{"formula": "Na1 P2 S6 Sm1", "sg": "P21/c", "observed": "volume = 21.80 Å³/atom (diffraction)", "xc": "r2SCAN meta-GGA", "volume [Å³ per atom]": 22}